formula	space group	case	method	remark	result	measured
CoPdNiSi6	P3m1, trigonal	-	r²SCAN	-	cell parameter a 3.824 Å; unit-cell edge length c 9.712 Å	-
CdMnS2	R3m, rhombohedral	-	GGA-PBE	not the ground state	cell parameter a 4.092 Å; unit-cell edge length c 19.91 Å; density 3.994 g/cm3; average nearest-neighbor distance 2.455 Å; separation of the closest pair of atoms 2.402 Å	-
ordered CdS0.5Se0.5	Pmc21, orthorhombic	-	GGA-PBEsol	-	cell parameter a 4.217 Å; length of lattice vector b 7.305 Å; unit-cell edge length c 6.875 Å; density 5.266 g/cm3; average nearest-neighbor distance 2.555 Å; separation of the closest pair of atoms 2.528 Å	-
MoReS4	Cm	-	PBE+D3(BJ)	-	cell parameter a 12.15 Å; length of lattice vector b 3.119 Å; unit-cell edge length c 5.461 Å; density 6.661 g/cm3; average nearest-neighbor distance 2.386 Å; lattice parameter β (conventional cell) 98.71 degrees	-
ZrGeSb	P4/nmm, tetragonal	-	GGA-PBEsol	-	cell parameter a 3.782 Å; unit-cell edge length c 8.595 Å; density 7.718 g/cm3; average nearest-neighbor distance 2.822 Å; separation of the closest pair of atoms 2.674 Å	-
Sc6In2GaN9	P-31m, trigonal	-	GGA-PBE	-	cell parameter a 5.590 Å; unit-cell edge length c 7.775 Å	-
rocksalt tin monoselenide	-	Au_Sn defect, 1 out of 16	GGA-PBE	-	cell parameter a 6.062 Å; average distance from the dopant site to its 6 nearest neighbors 3.080 Å; relative change in volume per atom 1.423 %	-
In2Ga4P3Sb3	Pmm2	-	GGA-PBEsol	-	cell parameter a 4.149 Å; length of lattice vector b 12.74 Å; unit-cell edge length c 5.843 Å	-
eitelite Na2MgC2O6	-	P_O defect, 1 out of 24	r²SCAN	-	cell parameter a 5.015 Å; unit-cell edge length c 16.93 Å; mean shortest interatomic distance from the doping site 1.758 Å; relative change in volume per atom 7.180 %	-
zinc-blende InAs	F-43m	Ge substituting for As, 12.5% Ge	GGA-PBE	-	cell parameter a 6.190 Å; average distance from the dopant site to its 4 nearest neighbors 2.644 Å; relative change in volume per atom 0.186 %	-
CaPd5	P6/mmm, hexagonal	biaxially strained by +1.6% in the (0001) plane	GGA-PBEsol	-	cell parameter a 5.341 Å; unit-cell edge length c 4.338 Å	unstrained CaPd5 (P6/mmm): a = 5.147, c = 4.224 Å (diffraction)
MnBi2S2Te2	R3m	Sn substituting for Bi (next to 6 S), 12.5% Sn	rev-vdW-DF2	-	cell parameter a 4.069 Å; unit-cell edge length c 39.55 Å; average distance from the dopant site to its 6 nearest neighbors 2.947 Å; relative change in volume per atom -0.772 %	-